Simulation summary

At the GGA-PBEsol level, rhombohedral MgBaSe2 (space group R3m, rhombohedral) shows a lowest Γ-point phonon frequency excluding acoustic modes (imaginary reported as negative) of 97.67 cm⁻¹.
According to r²SCAN, YNbSn (space group P4/nmm) has a ΔH_f of -0.54 eV atom⁻¹.
According to r²SCAN, orthorhombic AgPtY (space group Cmcm, orthorhombic) has an electron-phonon coupling strength λ of 0.237 and an electronic MFP λ_e (T = 300 K) of 13.02 nm.
At the r2SCAN+D3(BJ) level, montroydite (HgO) (space group Pnma) (+2% biaxial strain in the (001) plane, other dimensions held) shows a ⟨σ_∥⟩ (tension positive) of 2.339 GPa.
At the GGA-PBEsol level, rhombohedral AlCoIrTa (space group R3m, rhombohedral) (-3% equibiaxial strain in (110), other strain components zero) shows a calculated E_gap of 0.00 eV.
At the PET-OMat-S (machine-learned potential) level, TaAgGe2 (space group P4/nmm) shows a lowest Γ-point phonon frequency excluding acoustic modes (imaginary reported as negative) of 23.83 cm⁻¹.
At the r2SCAN+SOC level, Ti3Ag (space group Pm-3n) (-1% biaxial strain in the (001) plane) shows a mean atomic volume of 16.5 Å³/atom. When unstrained Ti3Ag (P4/mmm) is measured, the volume is 17.31 Å³/atom (diffraction).
According to HSE06, tetragonal MnKCsF2Cl4 (space group I-4m2, tetragonal) has a mass per unit volume of 2.777 g/cm3, a mean nearest-neighbor separation of 2.393 Å, an a-axis length of 7.011 Å, a cell length c of 9.897 Å, an average distance from Cs to its 12 nearest neighbors of 3.529 Å and an average distance from K to its 12 nearest neighbors of 3.529 Å.
According to r²SCAN, rhombohedral GaVF6 (space group R-3, rhombohedral) ((0001) biaxial strain, ε = +1.5%) has a lowest Γ-point phonon frequency excluding acoustic modes (imaginary reported as negative) of 125.5 cm⁻¹.
At the GGA-PBEsol level, monoclinic AuRb2CsC4N4 (space group Cc, monoclinic) (remark: doubtful: the cell isn't fully relaxed) shows a mean atomic volume of 22.9 Å³/atom.
At the HSE06 level, tetragonal ZnIrMo (space group P4mm, tetragonal) shows an elastic stiffness constant C33 of 232.8 GPa, an elastic stiffness constant C44 of 144.2 GPa, a Voigt-Reuss-Hill Poisson ratio ν_VRH of 0.241, a longitudinal sound speed in the polycrystalline material of 5.218 km s⁻¹, a transverse elastic wave velocity in the polycrystal of 3.047 km s⁻¹ and a Debye characteristic temperature from elastic data of 413.6 K.
At the GGA-PBEsol level, orthorhombic lanthanum copper oxysulfide (space group Cmme, orthorhombic) shows a mean atomic volume of 17.6 Å³/atom. Experiment gives LaCuOS (P4/nmm) a volume of 17.00 Å³/atom (diffraction).
At the r²SCAN level, hexagonal AlNbZrC (space group P6_3mc, hexagonal) shows an intrinsic resistivity at 300 K of 21.8 μΩ·cm.
According to HSE06, orthorhombic caesium germanium bromide (space group Pnma, orthorhombic) has a calculated E_gap of 3.34 eV.
According to HSE12+SOC, rhombohedral Ge2ScSbSe5 (space group R3m, rhombohedral) (remark: doubtful: the gap is so narrow that the bands may be crossed or inverted) has a calculated E_gap of 0.10 eV.
At the r²SCAN level, tetragonal AlHfC2 (space group P4/mmm, tetragonal) shows a Debye characteristic temperature from elastic data of 550.8 K.
At the MACE-MPA-0 (machine-learned potential) level, orthorhombic CaRb2ClI3 (space group Immm, orthorhombic) shows a ΔH_f of -1.84 eV atom⁻¹.
According to LDA, V2Ru (space group P4/mmm) has a ΔH_f of -0.27 eV atom⁻¹.
At the r2SCAN-L level, tetragonal ferrous sulfide (space group P4/nmm, tetragonal) (+2% strain along the [100] axis, no transverse cell relaxation) shows a calculated E_gap of 0.00 eV. In experiments on FeS (P-62c), the band gap is 0.1 eV (p-type).
At the mBEEF level, orthorhombic AlIn2BN4 (space group Amm2, orthorhombic) shows a mean atomic volume of 11.5 Å³/atom.
According to SevenNet-l3i5 (machine-learned potential), trigonal TiNb2SiC4 (space group P3m1, trigonal) (remark: without LO-TO splitting) has a maximum zone-center phonon frequency (no LO-TO splitting) of 776 cm⁻¹.
According to r²SCAN, hexagonal Cu5Ag (space group P-62m, hexagonal) has a ρ_0λ along c of 7.852 10⁻¹⁶ Ω m².
According to vdW-DF-C09, hexagonal AsSeBr (space group P6_3mc, hexagonal) has a mean atomic volume of 25.9 Å³/atom.
At the r2SCAN+D3(BJ) level, TlIn3H4Se4 (space group P1) (on the lattice of TlIn3H4S4) (remark: doubtful: the result may have an error that comes from the set-up or the analysis) shows a lowest Γ-point phonon frequency excluding acoustic modes (imaginary reported as negative) of -49.41 cm⁻¹.
At the GGA-PBEsol level, trigonal PbFe2Ca3O9 (space group P-3m1, trigonal) (at the lattice parameters of Ba3Fe2PbO9) shows a net magnetization of 0.40 Bohr magnetons per atom.
At the PBEsol+DMFT level, trigonal NbTaN (space group P31m, trigonal) shows a calculated E_gap of 0.00 eV.
At the HSEsol level, cubic HgCaNaSb (space group F-43m, cubic) shows a calculated E_gap of 0.64 eV.
According to r²SCAN, trigonal ordered Mg0.375Zn0.625S0.875Se0.125 (space group P3m1, trigonal) has a lowest Γ-point phonon frequency excluding acoustic modes (imaginary reported as negative) of 27.22 cm⁻¹, an average κ_L at 300 K of 11.26 W m-1 K-1, a lattice thermal conductivity perpendicular to the c axis at 300 K of 13.45 W m-1 K-1, a c-axis lattice thermal conductivity at 300 K of 6.880 W m-1 K-1 and an isotropic average of the lattice thermal conductivity tensor at 300 K in the absence of isotopic disorder of 11.71 W m-1 K-1.
According to B3LYP, rhombohedral ordered PbHf0.5Ti0.5O3 (space group R3, rhombohedral) (at the lattice parameters of Pb2HfZrO6) has a calculated minimum direct energy gap of 4.146 eV.
At the r²SCAN level, tetragonal Ag2BeSiSe4 (space group I-4, tetragonal) (remark: doubtful) shows a hole conductivity effective mass (directional harmonic mean) of 0.475 m₀.
At the GGA-PBEsol level, pyrite-type osmium dioxide shows an electron-phonon coupling strength λ of 0.303 and an electronic MFP λ_e (T = 300 K) of 7.667 nm.
According to rev-vdW-DF2, orthorhombic PbNi5 (space group Cmmm, orthorhombic) (remark: doubtful: it includes the strain energy of another functional's geometry) has a ΔH_f of 0.12 eV atom⁻¹.